First-principles data

Cu4TiS4 (I-42m)
functional: r2SCAN
calculated band-gap energy: 1.60 eV

TiPtGe2 (Pmn21)
functional: WC
calculated band-gap energy: 0.00 eV

PtO2, sheet, two layers, turned 180°, O over O
functional: vdW-DF-C09
calculated band-gap energy: 1.49 eV

CuTaO3 (R-3c)
functional: HSE06
calculated band-gap energy: 2.01 eV
measured: band gap = 2.23 eV (powder, diffuse reflectance)

PtS2, ultrathin sheet, bilayer, parallel stacking, S over Pt
functional: r2SCAN
calculated band-gap energy: 1.33 eV

Mn6ZnHgCN (P4/mmm), 2 + 2 superlattice
functional: PBE
calculated band-gap energy: 0.00 eV

CuPt-ordered InGaSb2
functional: r2SCAN
calculated band-gap energy: 0.00 eV
measured: Ga0.5In0.5Sb (alloy, F-43m): band gap = 0.43 eV

Mg2SnGeO6 (Pm), 2/2 SL
functional: PBE0@PBE
calculated band-gap energy: 2.48 eV

LaScLu2O6 (P3m1), 1/1 SL
functional: WC
calculated band-gap energy: 3.55 eV

SnGeSe4 (I-4)
functional: HSEsol
calculated band-gap energy: 2.20 eV

WMoSe4 (P-6m2)
functional: GW (G₀W₀@PBE)
calculated band-gap energy: 1.29 eV
measured: Mo0.5W0.5Se2 (monolayer, P63/mmc): optical gap = 1.63 eV (monolayer, 12 K, photoluminescence)

BeFeCoSi (F-43m)
functional: revPBE
calculated band-gap energy: 0.00 eV

Hf2NbWO8 (P1), 1 + 1 superlattice
functional: PBE
calculated band-gap energy: 0.00 eV

SiGe (Pmma), 2/2 SL
functional: PBEsol0
remark: doubtful: differences from other cells or methods may come from unequal k-meshes, smearings or other settings
calculated band-gap energy: 1.53 eV
measured: Si0.5Ge0.5 (alloy, amorphous): optical gap = 1.43 eV (film, hydrogenated a-Si,Ge:H, about 50 at.% Ge, magnetron sputtered, Tauc plot)

CdHgO2 (P3m1)
functional: PBE+D3
calculated band-gap energy: 0.00 eV

Cu2In5Sn (P4mm)
functional: PBEsol
calculated band-gap energy: 0.00 eV

AlGaO3 (Cm), 1/1 SL
functional: HSE06
calculated band-gap energy: 4.97 eV
measured: AlGaO3 (alloy, R-3c): band gap = 6.45 eV (film, XPS energy-loss onset)

WSeTe, ultrathin sheet
functional: vdW-DF
calculated band-gap energy: 1.51 eV

BiSbSTe2, ultrathin sheet, bilayer, parallel stacking, Te over Sb
functional: r2SCAN+rVV10
calculated band-gap energy: 0.71 eV

WSeS (P-6m2), 2/2 SL
functional: PBE+D3(BJ)
calculated band-gap energy: 0.85 eV
measured: WSeS (P3m1): optical gap = 1.89 eV (film, 1 layer, 4 K, reflectance contrast and photoluminescence)

Si2CSn (Pmn21)
functional: HSE03
calculated band-gap energy: 0.72 eV

TiSe (Pnma)
functional: PBE
calculated band-gap energy: 0.00 eV

InTe, ultrathin sheet, bilayer, parallel stacking, Te above a hollow site
functional: PBE+D3(BJ)
calculated band-gap energy: 0.96 eV

rock-salt NaCl (Fm-3m)
functional: PBE0@PBE
calculated band-gap energy: 7.30 eV
measured: band gap = 9.0 eV